DFT results

CaFe2PAs(100) (I4mm, No. 107) (film 5.7 angstroms in thickness) was studied in DFT-LDA (remark: doubtful), where its E_vac − E_F equals 4.34 eV.
A Ta atom occupying a Nb lattice site in a sheet of NbWS4 (on 1 of 6 sublattice sites) was studied in PET-OMat-S (machine-learned potential), where its substitutional energy equals -0.04 eV.
ordered GaP0.4As0.6(100) (Imm2, No. 44) (film 3.9 angstroms in thickness) was studied in HSE06@PBE, where its computed direct band gap equals 2.325 eV. Experimentally, bulk GaP0.4As0.6 (alloy, F-43m) has a band gap of 1.91 eV (300 K).
A P atom occupying a S lattice site (next to 3 Ga) in ordered In0.5Ga0.5S (P-6m2, No. 187) (dopant: P, 6.25%) was studied in PBE0 (remark: doubtful), where its cell spin magnetic moment equals 0.500 μB and its largest single-site spin moment (m_max) equals 0.134 μB.
ScIn2GaAl2N6 (Cm, No. 8) was studied in r2SCAN meta-GGA, where its CBM effective mass equals 0.24 m0.
Within revPBE, LiMgPdSn-type MnFeCoSi is found to have a density of states within about 0.4 eV of the Fermi energy of 0.799 states/eV per atom, a spin polarization near E_F of 35.39 % and a largest single-site spin moment (m_max) of 2.410 μB. Measurements on MnFeCoSi (F-43m) find an ordered moment of 2.22 μB (polycrystal, for Mn, 295 K, XMCD sum rules).
Within DFT (PBEsol), a Sb atom occupying a Ti lattice site in BaSrHfTiO6 (I-4, No. 82) (on 1 of 4 sublattice sites) is found to have a unit-cell parameter a of 5.711 Å, a cell length c of 8.119 Å, an average distance from the impurity site to the 6 nearest atoms of 1.984 Å and a per-atom volume change ΔV/V_0 of 1.228 %.
Si4Ge3Sn (P3m1) was studied in DFT (PBEsol), where its density of states within about 0.4 eV of the Fermi energy equals 0.109 states/eV per atom.
An Ag atom occupying an Au lattice site in LaAu (Cmcm, No. 63) (doped at 1 in 12, biaxially strained by -0.5% in the (001) plane) was studied in vdW-DF (remark: doubtful: it includes the strain energy of another functional's geometry), where its substitutional energy equals 1.15 eV.
A (010)-oriented film of SiCO4 (approximately 8 Å thick, indexed in the ordered unit cell, with Te on the outermost O sites) was studied in DFT (PBE), where its E_vac − E_CBM equals 3.71 eV.
TiIrO4 (Cmmm) was studied in DFT (PBE), where its density of states within about 0.4 eV of the Fermi energy equals 0.370 states/eV per atom.
Within DFT (PBEsol), β-platinous iodide(001) (P2_1/c, No. 14) (film 13.6 angstroms in thickness) is found to have an E_vac − E_CBM of 5.18 eV.
Within r2SCAN meta-GGA, the (10-10) surface of LiC6 (P6/mmm) (11.2 Å film) (remark: doubtful: it includes the strain energy of another functional's geometry) is found to have a γ_surf of 4.01 J/m^2.
Within DFT (PBE), ordered Sc0.5Al0.5N(110) (P4/mmm, No. 123) (film 4.3 angstroms in thickness) is found to have an ionization energy of 3.55 eV.
Within DFT (PBEsol), the (111) surface plane of vacancy-ordered double perovskite rubidium hexabromostannate(IV) (Fm-3m, No. 225) (film 12.3 angstroms in thickness) is found to have an E_vac − E_CBM of 4.91 eV.
Within DFT-LDA, muriate of potash (Pm-3m, No. 221) is found to have a cell volume per atom of 24.1 Å³/atom. Experiment gives KCl (Fm-3m) a volume of 31.08 Å³/atom (298 K, diffraction).
Within PBE+D3(BJ), a nanosheet of Bi4Sb2Te9 (C2/m, No. 12) (1-layer) is found to have a formation energy per atom of -0.10 eV per atom.
Within PBE+D3(BJ), a Sb atom occupying a Zr lattice site in HfZr2S6 (C2/m, No. 12) (dopant: Sb, 16.7%) is found to have a unit-cell parameter a of 13.06 Å, a cell length b of 3.638 Å, a cell length c of 8.512 Å, an average distance from the impurity site to the 6 nearest atoms of 2.590 Å and a per-atom volume change ΔV/V_0 of 0.913 %.
The (11-20) surface of MgZnO2 (P3m1) (9.9 Å film) was studied in r2SCAN meta-GGA, where its ionization energy equals 5.98 eV.
Within HSE06@PBE, KNaTe(001) (Pnma, No. 62) (film 18.5 angstroms in thickness) is found to have a computed direct band gap of 2.566 eV.
BaNCSCl(010) (P2_1/m, No. 11) (film 9.1 angstroms in thickness) was studied in RPBE, where its ionization energy equals 5.63 eV.
HfGe3O8 (C2/m, No. 12) was studied in SCAN (remark: doubtful: it includes the strain energy of another functional's geometry), where its formation energy per atom equals -2.30 eV per atom.
Within r²SCAN+rVV10, the (100) surface of LaMnAs (P4/nmm) (4.0 Å film) is found to have a total magnetic moment per atom of 0.33 μ_B/atom.
Within RPBE, ordered Mg0.5Zn0.5Se(11-20) (R3m, No. 160) (film 8.2 angstroms in thickness) is found to have a computed band-gap energy of 2.44 eV.
chalcopyrite AISe(110) (I-42d, No. 122) (film 4.4 angstroms in thickness) was studied in PBE+D3(BJ) (remark: doubtful: it includes the strain energy of another functional's geometry), where its γ_surf equals 0.41 J/m^2.
Within PET-OMAD-S (machine-learned potential), the (010) surface of Ta2WCN2 (Amm2) (9.2 Å film) is found to have a γ_surf of 3.27 J/m^2.
Within r2SCAN meta-GGA, Y3InP2N2 (P4/mmm, No. 123) is found to have a mass per unit volume of 5.233 g/cm³, an average nearest-neighbor distance of 2.624 Å, a unit-cell parameter a of 5.248 Å, a cell length c of 5.433 Å, a mean N–neighbor distance (6 nearest neighbors) of 2.655 Å and a mean P–neighbor distance (6 nearest neighbors) of 2.655 Å.
MgZnSnO4 (Imma) was studied in r²SCAN+D3(BJ)-ATM, where its Voigt–Reuss–Hill shear modulus equals 62.57 GPa, its Hill-averaged Young's modulus equals 167.1 GPa, its highest Γ-point phonon frequency of the simulation cell equals 720.1 cm^-1, its energy relative to the composition-weighted average of Zn2SnO4 and Mg2SnO4 in their Fd-3m forms equals -0.883 meV/atom, its Poisson's ratio ν_H in the Hill approximation equals 0.335 and its polycrystalline longitudinal sound velocity equals 6.647 km s⁻¹.
Within DFT (PBE), a N atom occupying a P lattice site (site 3 of 3) in ordered InP0.75As0.25 (Pm, No. 6) (on 1 of 12 sublattice sites) is found to have a unit-cell parameter a of 6.901 Å, a cell length b of 4.197 Å, a cell length c of 7.278 Å, an average distance from the impurity site to the 4 nearest atoms of 2.258 Å and a per-atom volume change ΔV/V_0 of -2.901 %.
A C atom occupying a N lattice site (site 2 of 5) in YSc3AlN5 (Imm2, No. 44) (dopant: C, 10%) was studied in DFT (PBEsol) (remark: doubtful: the moment doesn't fit the electron count, so bands are partly filled on this k-mesh), where its cell spin magnetic moment equals 0.603 μB and its largest single-site spin moment (m_max) equals 0.177 μB.
modified-fluorite ruthenia(110) (film 5.1 angstroms in thickness) was studied in PET-OMAD-S (machine-learned potential), where its γ_surf equals 1.97 J/m^2.
Mg2ZnO3(001) (Immm, No. 71) (film 4.5 angstroms in thickness) was studied in DFT (PBEsol), where its computed direct band gap equals 0.376 eV.